First-principles data

Within r2SCAN+D3(BJ), the (11-20) surface of KMgSbCl6 [P312] (10.0 Å film) is found to have a calculated lowest direct band-gap energy E_dir of 3.477 eV. Sn4PtS3Se7 [#8] was studied in hybrid DFT (HSE06), where its calculated lowest direct band-gap energy E_dir equals 1.645 eV. AlB2P2As [#119] was studied in HSE12, where its calculated lowest direct band-gap energy E_dir equals 1.714 eV and its hole effective mass (harmonic mean over directions) equals 0.293 m_e. Within DFT (LDA), the (100) surface plane of strontium silver telluride SrAg2Te2 [#139] (slab thickness = 8.4 Å) is found to have a calculated lowest direct band-gap energy E_dir of 0.262 eV. Within HSEsol, the (010) surface plane of Rb2In2As2O [#12] (slab thickness = 10.7 Å) is found to have a calculated lowest direct band-gap energy E_dir of 1.342 eV. The (010) surface plane of cadmium mercury zinc telluride CdHg2Zn2Te5 [#160] (slab thickness = 4.5 Å) was studied in DFT-PBEsol, where its calculated lowest direct band-gap energy E_dir equals 1.783 eV. Within hybrid DFT (HSE06), the (100) surface plane of barium thorium silver selenide Ba2ThAg2Se5 [#12] (slab thickness = 19.0 Å) is found to have a calculated lowest direct band-gap energy E_dir of 1.722 eV. Measurements on GaP0.5As0.5 (alloy, F-43m) find a smallest direct gap of 2.04 eV (polycrystal, 1e+17 carriers per cm³, 300 K, electroreflectance). Within hybrid DFT (HSE06), the (010) surface plane of Ga2PAs [#11] (slab thickness = 13.7 Å) is found to have a calculated lowest direct band-gap energy E_dir of 1.389 eV. The (11-20) surface plane of beryllium zinc telluride BeZnTe2 [#156] (slab thickness = 4.1 Å) was studied in hybrid DFT (HSE06), where its calculated lowest direct band-gap energy E_dir equals 3.726 eV. Within DFT-PBEsol, the (100) surface plane of beryllium arsenide BeAs2 [#14] (slab thickness = 8.4 Å) is found to have a calculated lowest direct band-gap energy E_dir of 1.086 eV. Experiment gives In0.75Ga0.25P (P63mc) a band gap of 1.6 eV (nanostructure, 10 K, photoluminescence assigned to band-to-band emission). Within hybrid DFT (HSE06), In3GaP4 [I-42m] is found to have a calculated lowest direct band-gap energy E_dir of 1.607 eV. The (110) surface plane of lithium calcium cobalt hydride LiCaCoH6 [#216] (slab thickness = 7.1 Å) was studied in LAK, where its calculated lowest direct band-gap energy E_dir equals 2.796 eV.